First-principles data

- HgIBr [Cmc21]: HSE06 calculated minimum vertical gap between the valence and conduction bands 2.94 eV [experiment: HgIBr (alloy, Cmc21): band gap = 2.7 eV (approximate absorption edge from UV-vis diffuse reflectance)]